DFT results

| Formula | Space group | Case | experiment | Theory | Result |
|---|---|---|---|---|---|
| Ni | Fm-3m | - | saturation moment per atom = 0.62 μB (experimental value quoted from the CRC Handbook) | SCAN | total magnetic moment per atom 0.75 μB/atom |
| Ge5C3 | Amm2 | at 10 GPa | - | DFT-HSE06 | computed E<sub>g</sub> 0.00 eV |
| TiPdSi<sub>2</sub> | Pmc2<sub>1</sub> | +1% biaxial strain in the (100) plane, other dimensions held | - | LDA (VWN) | electronic density of states near the Fermi level (within about 0.2 eV) 0.441 states/eV per atom |
| 3C-SiC | F-43m | +1% uniaxial strain along [001] | unstrained SiC (3C, F-43m): smallest direct gap = 6.0 eV (298 K) | GW (G0W0@LDA) | computed minimum vertical band gap 5.692 eV |
| hcp Co | P6<sub>3</sub>/mmc | - | shear modulus = 79.92 GPa (hcp (A3)), Young's modulus = 210 GPa (α (hcp)), C11 = 307 GPa (hcp), C12 = 165 GPa (single crystal, 298 K), C13 = 103 GPa (hexagonal, single crystal, 298 K, adiabatic), C33 = 358.1 GPa (hcp) | MACE-MPA-0 (machine-learned potential) | shear modulus (VRH average) 92.78 GPa; isotropic Young's modulus in the Voigt–Reuss–Hill (VRH) scheme 241.3 GPa; elastic modulus C<sub>11</sub> 330.5 GPa; elastic modulus C<sub>12</sub> 152.9 GPa; elastic modulus C<sub>13</sub> 110.9 GPa; elastic modulus C<sub>33</sub> 401.0 GPa |
| ordered MoSe<sub>0.5</sub>Te<sub>1.5</sub> | P3m1 | +1% biaxial strain in the (0001) plane, other dimensions held | - | rev-vdW-DF2 | E(ε) − E(0) 2.368 meV per atom; average in-plane stress (σ<sub>xx</sub> + σ<sub>yy</sub>)/2 (tensile > 0) 1.589 GPa |
| FeCoO4 | - | sheet | - | DFT-PBEsol | cell length a 2.780 Å; b 4.808 Å; average distance from each atom to its closest neighbor 1.856 Å; thickness t measured between outermost atomic centres 1.916 Å; d<sub>max</sub> from O to its first coordination shell 1.869 Å |
| Al<sub>4</sub>N<sub>3</sub>P | P3m1 | - | - | r2SCAN+rVV10 | computed E<sub>g</sub> 0.00 eV |
| PdPt | P-3m1 | - | - | DFT-PBEsol | electronic density of states near the Fermi level (within about 0.2 eV) 2.097 states/eV per atom; average band velocity magnitude at E<sub>F</sub> 2.740 10⁵ m/s |
| KBr | Fm-3m | on the lattice of KI | unstrained KBr (cubic, Fm-3m): Young's modulus = 26.9 GPa (single crystal); unstrained KBr (rock salt, Fm-3m): shear modulus = 7.9 GPa (single crystal, 300 K, Hill average of single-crystal constants, ultrasonic pulse) | DFT-r2SCAN | shear modulus (VRH average) 4.84 GPa; isotropic Young's modulus in the Voigt–Reuss–Hill (VRH) scheme 10.71 GPa; elastic modulus C<sub>11</sub> 9.66 GPa; elastic modulus C<sub>12</sub> 1.95 GPa; elastic modulus C<sub>44</sub> 5.64 GPa |
| ordered Hf<sub>0.25</sub>Zr<sub>0.75</sub>Se<sub>2</sub> | C2/m | +2.4% uniaxial strain along [100] | - | DFT-r2SCAN | mean atomic volume 26.5 Å³/atom |
| Si3Ge3N8 | R3 | +4.5% uniaxial strain along [0001], other dimensions held | - | DFT-HSE06 | computed E<sub>g</sub> 3.77 eV |